r2SCAN+U predicts that CaNi$_2$O$_4$ in #13 has a volume of 11.2 Å³ per atom.
r2SCAN+U predicts that Mn$_3$SiO$_4$F$_2$ in #62 has a volume of 12.1 Å³ per atom.
r2SCAN+rVV10 predicts that BaC$_2$S$_2$O$_6$F$_6$ in #15 has a volume of 13.6 Å³ per atom. As measured, it has a volume of 14.97 Å³/atom (diffraction).
r2SCAN predicts that La$_2$SnS$_5$ in #55 has a volume of 22.8 Å³ per atom.
r2SCAN gives pyrope (Mg$_3$Al$_2$Si$_3$O$_{12}$) a volume of 9.4 Å³ per atom. Measurements on Mg3Al2Si3O12 (Ia-3d) find a volume of 9.40 Å³/atom (298 K, diffraction).
r2SCAN predicts that Zr$_3$WN$_6$ in #36 has a volume of 12.5 Å³ per atom.
r2SCAN predicts that FeSbSe in #14 has a volume of 18.0 Å³ per atom.
r2SCAN gives Co2MnS4 in Fd-3m a volume of 16.0 Å³ per atom.
r2SCAN predicts that Cu$_2$MnCr$_3$Se$_8$ in #166 has a volume of 20.0 Å³ per atom.
r2SCAN+rVV10 predicts that ordered SrTe$_{0.2}$Se$_{0.8}$ in #87 has a volume of 31.7 Å³ per atom.
r2SCAN predicts that Ba$_3$InB$_9$O$_{18}$ in #176 has a volume of 11.9 Å³ per atom.
r2SCAN gives Y2Te4O11 in C2/c a volume of 14.6 Å³ per atom.